La4Rh3Pt in Pmm2, orthorhombic
functional: r²SCAN
occupation n_5d per La atom: 2.1
normalized first moment of the occupied La 5d projected density of states about E_F: -2.32 eV
occupation n_4f per La atom: 0.2
normalized first moment of the occupied La 4f projected density of states about E_F: -1.93 eV
occupation n_4d per Rh atom: 8.4
normalized first moment of the occupied Rh 4d projected density of states about E_F: -2.14 eV

CsRb2BP2 in C2/c, monoclinic
functional: r2SCAN+rVV10
EFG tensor eigenvalue V_zz for P: -2.15 ×10²¹ V/m²
EFG asymmetry parameter η at the P site: 0.08

NaZr2TiF11 in C2/m, monoclinic
functional: r2SCAN+U
average Bader volume of Na: 8.5 Å³
average Bader volume of Zr: 9.6 Å³
average Bader volume of Ti: 11.0 Å³
average Bader volume of F: 16.1 Å³

RaPb2P2 in R-3m
functional: r2SCAN+rVV10
average volume per atom: 30.9 Å³ per atom

trigonal weberite Na2MnCrF7
functional: HSE
largest magnitude of the magnetisation integrated over one Mn-centred atomic sphere: 4.22 μ_B
largest magnitude of the magnetisation integrated over one Cr-centred atomic sphere: 2.44 μ_B

Rb2Na2OsO6 in C2/m, monoclinic
functional: r²SCAN
calculated E_g^dir: 1.62 eV
calculated band gap with SOC: 1.56 eV

Dy2(SO3)2(SO4)·2H2O in C2/c
functional: r²SCAN
remark: 4f levels left out
distance to the convex hull: 29 meV atom⁻¹
mass density: 4.19 g/cm3

Co2NiPt in P4/mmm, tetragonal
functional: r²SCAN
net spin moment: 1.28 μB per atom

PdTe in Imm2
functional: HSE
calculated band-gap energy: 0.00 eV
experiment: PdTe (P63/mmc): band gap = 0 eV (a metal, no gap)

Fr3CmSb2O6 in P-3m1
functional: HSE
calculated E_g^dir: 3.73 eV
calculated band gap with SOC: 3.29 eV

Y2Ti4Al3C3 in C2/c, monoclinic
functional: r²SCAN
N(E_F): 0.38 per eV per atom

ScZr2Ir in Immm
functional: r²SCAN
remark: metallic, and in good metals electrons carry most of the heat
Pugh's ratio B/G: 1.83
v_l: 4.60 km/s
transverse elastic wave velocity v_t: 2.59 km/s
average elastic wave velocity v_m: 2.88 km/s
Debye temperature: 314 K
minimum lattice thermal conductivity: 0.73 W/(m K)